Simulation summary

r2SCAN run on Y2CuGaGe2 (space group Pmm2, No. 25) finished: net moment = 0.0 μB/atom
r2SCAN run on Mg2VO3 (space group P-3m1, No. 164) finished: net moment = 0.0 μB/atom
r2SCAN run on Fe3Ga4 (space group C2/m, No. 12) finished: net moment = 0.0 μB/atom; vs measured: net moment = 0.643 μB/atom (at a low temperature, from the saturation magnetisation, on a single crystal)
r2SCAN run on Mg3(BO3)2 (space group Pnnm, No. 58) finished: net moment = 0.0 μB/atom
r2SCAN run on Pt2MnSi (space group Pmmm, No. 47) finished: net moment = 0.0 μB/atom
r²SCANh run on hexagonal perovskite Ba3MgSb2O9 finished: net moment = 0.0 μB/atom
r2SCAN run on Ra2Ta5O9 (space group P4/mmm, No. 123) finished: net moment = 0.0 μB/atom
r2SCAN run on Mn3Pt12Ga (space group Im-3m, No. 229) finished: net moment = 0.9 μB/atom
r2SCAN run on Ga2TeS2 (space group I41md) finished: net moment = 0.0 μB/atom
r²SCAN+rVV10 run on SbAs2S4 (space group P1, No. 1) finished: net moment = 0.0 μB/atom
r2SCAN run on Ti2FeRu2Rh3B2 (space group Pbam) (remark: the magnetic order is undecided) finished: net moment = 0.4 μB/atom; vs measured: Ti2FeRu2Rh3B2 (P4/mbm): saturation moment per atom = 0.22 μB (5 K, at 7 T)
HSE06 run on Li7NbO6 (space group P1, No. 1) finished: net moment = 0.0 μB/atom
r2SCAN run on LaTcN3 (space group C2/c, No. 15) finished: net moment = 0.0 μB/atom
r²SCAN+U run on double perovskite La2FeCrO6 (space group P21/c, No. 14) finished: net moment = 0.2 μB/atom
r2SCAN run on Sr3Zn4 (space group Immm, No. 71) finished: net moment = 0.0 μB/atom
r2SCAN run on Fe8Co2Si (space group C2/m) finished: net moment = 2.2 μB/atom